DFT results

Within r2SCAN+U, monoclinic TlUBr₅ (C2/c) is found to have a V/N of 40 Å³ per atom.
Within DFT-r2SCAN, tetragonal CrNi₉Sn₂ (P4/mmm) is found to have a V/N of 12 Å³ per atom.
monoclinic Ca₃Cu₃Al₈ (C2/m) was studied in DFT-r2SCAN, where its V/N equals 18 Å³ per atom.
orthorhombic Pt₇Ag₅ (Pmm2) was studied in DFT-r2SCAN, where its V/N equals 16 Å³ per atom.
tetragonal Ir₅ZnAl₄ (P4/mmm) was studied in DFT-r2SCAN, where its V/N equals 13 Å³ per atom.
Sr2AuGaN (P21/m) was studied in DFT-r2SCAN, where its V/N equals 24 Å³ per atom.
Within DFT-r2SCAN, orthorhombic La₂Pd₈As (Amm2) is found to have a V/N of 19 Å³ per atom.
Ba2ThPuS6 (P21/c) was studied in r2SCAN+rVV10, where its V/N equals 29 Å³ per atom.
K2Zn2CrSe4 (C2/m) was studied in r2SCAN+rVV10, where its V/N equals 24 Å³ per atom.
Within r2SCAN+rVV10, monoclinic K₂ReI₆ (P2₁/c) is found to have a V/N of 38 Å³ per atom. Measurements on K2ReI6 (Pc) find a volume of 38.75 Å³/atom (295 K, diffraction).
Within DFT-r2SCAN, monoclinic ScRhP (P2₁/m) is found to have a V/N of 15 Å³ per atom.
Within r2SCAN+rVV10, Rb4LiNp3S8 (R-3m) is found to have a V/N of 27 Å³ per atom.
orthorhombic LaY₂Mg₃RhIr₂ (Amm2) was studied in DFT-r2SCAN, where its V/N equals 21 Å³ per atom.
rhombohedral NaPmIn₂I₆ (R3) was studied in r2SCAN+rVV10, where its V/N equals 42 Å³ per atom.
triclinic C₁₂H₁₄N₂O₃S (P1̄) was studied in r2SCAN+rVV10, where its V/N equals 9 Å³ per atom.
CeScH2Br4 (P-6m2) was studied in r2SCAN+rVV10, where its V/N equals 22 Å³ per atom.